{"formula": "La3As2S", "sg": "P-3m1, No. 164", "xc": "MACE-MPA-0 (machine-learned potential)", "formation energy [eV/atom]": -1.80}
{"formula": "LiAg2Al", "sg": "Fm-3m, No. 225", "xc": "DFT-r2SCAN", "electron-phonon coupling constant λ": 0.300, "electrons' mean free path at 300 K [nm]": 18.93}
{"formula": "AuPS2", "sg": "Cm, No. 8", "case": "under uniaxial strain of +0.8% in the [001] direction", "xc": "PET-OMAD-S+D3(BJ) (machine-learned potential)", "lowest optical phonon at the zone centre (negative if imaginary) [cm⁻¹]": 79.38}
{"formula": "ordered Ba0.5Sr0.25Ca0.25Se", "sg": "P2/m, No. 10", "xc": "AM05", "remark": "doubtful", "electron effective mass [m_e]": 0.41}
{"formula": "Al5AgS8", "sg": "F-43m, No. 216", "xc": "DFT (LDA)", "formation energy [eV/atom]": -1.16}
{"formula": "ordered Mo0.5W0.5Fe3Si2", "sg": "I4/mmm, No. 139", "xc": "rev-vdW-DF2", "formation energy [eV/atom]": -0.37}
{"formula": "YInSc2Te2", "sg": "P4mm", "case": "+1.6% biaxial strain in the (001) plane, other dimensions held", "xc": "DFT-HSE06", "theoretical band gap [eV]": 0.00}
{"formula": "ordered HgSe0.75Te0.25", "sg": "R3m, No. 160", "case": "+2.4% (11-20) biaxial strain", "xc": "SCAN", "theoretical band gap [eV]": 0.00}
{"formula": "LaIrPt", "sg": "Imma, No. 74", "xc": "SevenNet-l3i5 (machine-learned potential)", "bulk modulus [GPa]": 154}
{"formula": "CdCo3Ge2", "sg": "P6/mmm, No. 191", "xc": "HSE03", "theoretical band gap [eV]": 0.00}
{"formula": "Hf2ZrN", "sg": "Immm, No. 71", "xc": "r²SCAN+SOC", "theoretical band gap [eV]": 0.00}
{"formula": "V2TiReS8", "sg": "Pmm2, No. 25", "xc": "rVV10", "lowest optical phonon at the zone centre (negative if imaginary) [cm⁻¹]": 27.50}
{"formula": "Al3PSb2", "sg": "P3m1, No. 156", "case": "4.5 GPa", "xc": "PET-OMAD-S (machine-learned potential)", "volume [Å³/atom]": 24.3}
{"formula": "ZrSnO4", "sg": "Cmmm, No. 65", "xc": "DFT-r2SCAN", "lattice constant a [Å]": 6.804, "lattice constant b [Å]": 6.872, "lattice constant c [Å]": 3.223, "density [g/cm³]": 6.037, "mean distance to the nearest neighbour [Å]": 2.077}
{"formula": "antiperovskite Sr3SnO", "xc": "DFT-PBEsol", "lowest optical phonon at the zone centre (negative if imaginary) [cm⁻¹]": 83.83}
{"formula": "ordered TaW0.5Mo1.5", "sg": "Amm2, No. 38", "xc": "DFT-r2SCAN", "density of states within about 0.2 eV of the Fermi level [states/eV per atom]": 0.480, "Drude plasma energy (mean over directions) [eV]": 7.307, "resistivity times mean free path, ρλ (mean over directions) [10⁻¹⁶ Ω m²]": 8.204}
{"formula": "ScNb2Al", "sg": "P4/mmm, No. 123", "xc": "LDA (VWN)", "remark": "doubtful", "mean Fermi velocity [10⁵ m/s]": 2.599}
{"formula": "Sr2Ca2P2S", "sg": "I4/mmm, No. 139", "xc": "DFT-r2SCAN", "electron effective mass [m_e]": 0.37}
{"formula": "Y2RuCo3", "sg": "R-3m", "case": "on the lattice of Sc2RuCo3", "xc": "DFT-HSE06", "remark": "doubtful; without LO-TO splitting", "highest zone-center phonon [cm-1]": 314}
{"formula": "Sr2La4Pd3Pt3", "sg": "I4/mmm, No. 139", "xc": "DFT-r2SCAN", "density of states within about 0.4 eV of the Fermi level [states/eV per atom]": 0.534}
{"formula": "ordered LiGaSe1.5Te0.5", "sg": "C2, No. 5", "xc": "DFT-HSE06", "density [g/cm³]": 4.312, "mean distance to the nearest neighbour [Å]": 2.477, "lattice constant a [Å]": 12.52, "lattice constant b [Å]": 5.935, "lattice constant c [Å]": 6.055, "β of the conventional cell [°]": 117.5}
{"formula": "Hf4NiZn", "sg": "Cmmm, No. 65", "case": "at the lattice parameters of Hf4PdZn", "xc": "DFT-r2SCAN", "lowest optical phonon at the zone centre (negative if imaginary) [cm⁻¹]": 13.60}
{"formula": "Y3AgAuIn", "sg": "I4/mmm, No. 139", "xc": "SevenNet-0 (machine-learned potential)", "shear modulus (Hill average) [GPa]": 11.70, "Young's modulus (Hill average) [GPa]": 33.16, "highest zone-centre vibration of the computed cell [cm⁻¹]": 144.4, "energy of mixing from Y3Ag2In and Y3Au2In in the P4/mmm structure [meV/atom]": 1.846, "Poisson's ratio (Hill average)": 0.417, "longitudinal speed of sound in a polycrystal [km/s]": 3.285}
{"formula": "zinc-blende BeTe", "case": "strained +1.12% in shear between [110] and [001]", "xc": "r²SCAN0", "theoretical band gap [eV]": 3.53, "observed": "unstrained BeTe (F-43m): band gap = 2.8 eV (indirect)"}
{"formula": "Ca2MgPAs", "sg": "Cmc21, No. 36", "xc": "DFT-r2SCAN", "electron effective mass [m_e]": 0.38}
{"formula": "WB2", "sg": "R-3m, No. 166", "xc": "BEEF-vdW", "volume [Å³/atom]": 9.2, "observed": "WB2 (P6/mmm): volume = 8.03 Å³/atom (diffraction)"}
{"formula": "RhCu2", "sg": "Immm", "xc": "DFT-PBEsol", "volume [Å³/atom]": 12.2}
{"formula": "AuIn2", "sg": "Fm-3m, No. 225", "case": "under uniaxial strain of +0.8% in the [111] direction", "xc": "PET-OMAD-S (machine-learned potential)", "volume [Å³/atom]": 23.3, "observed": "unstrained AuIn2 (Fm-3m): volume = 22.91 Å³/atom (diffraction)"}
{"formula": "Hf2CoPtGe2", "sg": "P3m1", "xc": "DFT-PBEsol", "density of states within about 0.2 eV of the Fermi level [states/eV per atom]": 0.484, "shear modulus (Hill average) [GPa]": 67.48, "Young's modulus (Hill average) [GPa]": 178.5, "elastic constant C11 [GPa]": 269.3, "elastic constant C12 [GPa]": 167.9, "elastic constant C13 [GPa]": 111.6}
{"formula": "BaMgTe2", "sg": "R3m, No. 160", "xc": "rev-vdW-DF2", "electron effective mass [m_e]": 0.70}
{"formula": "HfCu5Al4", "sg": "P4/mmm, No. 123", "xc": "DFT-HSE06", "theoretical band gap [eV]": 0.00}
{"formula": "MgCdHgSeTe2", "sg": "P1, No. 1", "xc": "DFT-r2SCAN", "volume [Å³/atom]": 32.4}